Calculated properties

Within r2SCAN+rVV10, TaTe₅ (Cmcm) is found to have a formation energy of -0.2 eV per atom.
AsNdOZn (P4/nmm) was studied in DFT-HSE06 (remark: 4f levels left out), where its theoretical direct band gap equals 1.61 eV. When it is measured, the band gap is 1.9 eV (optical).
Ag₂GeS₂Te (Cmc2₁) was studied in DFT-r2SCAN, where its formation energy equals -0.2 eV per atom.
Within DFT-r2SCAN, the (210) surface of HgZn3Se4 (Pmn21) is found to have a surface energy of 0.3 J/m².
Ca₄STe₃ (P4/mmm) was studied in DFT-r2SCAN, where its high-frequency dielectric constant ε_∞ (r2SCAN) equals 5.64.
Within r2SCAN, of the electrons alone, at long wavelengths, triclinic CaGe₂O₅ is found to have a birefringence of 0.060 and a n of 1.883.
Within r2SCAN+rVV10, the (001) surface of Ca2Er3Te6 (C2/m) is found to have a surface energy of 0.7 J/m².
marcasite-type ruthenium ditelluride (Pnnm) was studied in r2SCANh, of the electrons alone, at long wavelengths, where its birefringence equals 0.409 and its n equals 3.921.